DFT results

compound, symmetry, system, functional, volume [Å³/atom], experimental value
AlPtLaGe, Cmcm, +1% uniaxial strain along [010], MACE-MPA-0 (machine-learned potential), 21, -
In2GeS5, P1, -, HSE06, 29, -
Be3MgGe4P8, C2, -1.5% biaxial strain in the (001) plane, PET-OMat-S (machine-learned potential), 19, -
WYMg2O6, R3, -, PBEsol, 11, -
GaBN2, P-6m2, -, HSE06+D3, 13, -
WLiNaO4, I-4, -, HSE06, 16, -
D022 Ni3Nb, -, -1.5% biaxial strain in the (001) plane, r²SCAN, 12, unstrained Ni3Nb (I4/mmm): volume = 12.14 Å³/atom (diffraction)
AuKH2S2, Pm, -, PET-OMAD-S (machine-learned potential), 19, -
Mo4S2Te3Se3, Pm, -, LDA, 21, -
Cd2SnGeP4, P1, -, PET-OMat-S+D3(BJ) (machine-learned potential), 24, -
Ag2Au5, R-3m, -, PBEsol, 17, -
TaCu, P21/m, -, HSE06, 15, -
ScY3O6, R-3, +1.5% uniaxial strain along [0001], MACE-MPA-0 (machine-learned potential), 15, -
Zr4HfC4O, I4/mmm, -, SevenNet-l3i5 (machine-learned potential), 13, -
Mo2Ba4SO7, C2/m, -, PET-MAD-S 1.6 (machine-learned potential), 17, -
CH3N3O2S, P-1, +3% uniaxial strain along [001], PET-OMAD-S+D3(BJ) (machine-learned potential), 11, "unstrained CH3N3O2S (P-1): volume = 11.45 Å³/atom (120 K, diffraction)"